First-principles data

monoclinic Ge4SSe3 (space group Pm, no. 6); HSE06@PBE; calculated band-gap energy 1.32 eV [expt.: GeS0.25Se0.75 (alloy, Pnma): band gap = 1.27 eV (nanostructure, diffuse reflectance)]
tetragonal Rb2SnCdI6 (space group P4/m, no. 83); GGA-PBE; crystal density 4.332 g cm⁻³; average nearest-neighbor distance 3.209 Å; lattice parameter a 8.395 Å; c-axis lattice parameter 6.329 Å; avg. distance from Rb to its 8 NNs 4.012 Å
orthorhombic Hf4Pt2AlGa (space group Pmmm, no. 47), 2 + 2 superlattice; r²SCAN; N(E) within ~0.4 eV of EF 0.789 states/eV per atom
SiSSe, freestanding sheet, two layers, turned 180°, Se over Si; PBE+D3(BJ); lattice parameter a 3.372 Å; average nearest-neighbor distance 2.372 Å; out-of-plane distance between the outermost atoms 8.700 Å; distance between the centres of the two layers 5.940 Å